Computed values

Compound; Space group; Case; Functional; Remark; Result; measured
Al5IrCo; Cm; -; MACE-MPA-0 (machine-learned potential); -; "polycrystalline shear modulus in the Voigt-Reuss-Hill approximation 44.04 GPa; Hill-averaged Young's modulus 117.6 GPa; Poisson's ratio (Voigt–Reuss–Hill average) 0.335; polycrystalline longitudinal sound velocity 5.254 km/s; aggregate shear-wave velocity VS 2.617 km/s; Debye characteristic temperature from elastic data 360.7 K"; -
Cr2InAgO8; I-4; -; DFT-PBE; doubtful; cell volume per atom 11.9 Å^3/atom; -
NiCo3Si8; R-3m; under biaxial strain of -2% in the (10-10) plane; DFT-PBE; -; "a 3.828 angstrom; c-axis length 36.51 angstrom; density ρ 5.046 g/cm³; average distance from each atom to its closest neighbor 2.279 angstrom; minimum first-shell distance around Co 2.252 angstrom; d_max from Co to its first coordination shell 2.338 angstrom"; -
AlGaSc2O6; Cm; -; SevenNet-l3i5 (machine-learned potential); without LO-TO splitting; highest-frequency Γ mode without LO–TO splitting 762 1/cm; -
W2MoS5Se; -; sheet, +0.5% uniaxial strain along a shortest lattice vector; HSE06@PBE; doubtful; ionization potential (IP) 5.96 eV; -
Ir3LaSi2; P6/mmm; -; DFT-PBEsol; -; average DOS within approximately ±0.2 eV of the Fermi level 0.315 states/eV per atom; -
ZnMg3O4; P4/mmm; at 2.5 gigapascals; DFT-PBEsol; -; cell volume per atom 9.3 Å^3/atom; -
SnGeO4; P21/c; under biaxial strain of +1.6% in the (001) plane; DFT-PBE; without LO-TO splitting; highest-frequency Γ mode without LO–TO splitting 627 1/cm; -
Co2NiFe; I4/mmm; -; PET-OMat-S (machine-learned potential); -; "polycrystalline shear modulus in the Voigt-Reuss-Hill approximation 83.35 GPa; Hill-averaged Young's modulus 215.0 GPa; C11 232.5 GPa; C12 149.7 GPa; C13 135.7 GPa; C33 229.0 GPa"; -
ZnCdS2; P-4m2; uniaxially strained by +1% along [110]; GLLB-SC; -; CBM effective mass 0.19 m0; -
zirconium silicate; Cmmm; -; WC; -; theoretical direct gap Eg,dir 1.380 eV; -
rock-salt VN; Fm-3m; -; GFN1-xTB (tight binding); -; cell volume per atom 8.3 Å^3/atom; volume 8.79 Å³/atom (diffraction)
molybdenum disulphide; -; 2D sheet; DFT-PBEsol; -; average two-dimensional elastic modulus E2D 134.2 N/m; -
H2HgSnO4; Pmc21; +2% biaxial strain in the (001) plane, other dimensions held; DFT-r2SCAN; -; "average distance from each atom to its closest neighbor 1.460 angstrom; minimum first-shell distance around Hg 2.281 angstrom; d_max from Hg to its first coordination shell 2.664 angstrom"; -
Nb2ScKO6; P4/mmm; -; MACE-MPA-0 (machine-learned potential); -; cell volume per atom 13.0 Å^3/atom; -
Al4PAs3; Cm; -; DFT-PBEsol; -; static relative permittivity 11.3; -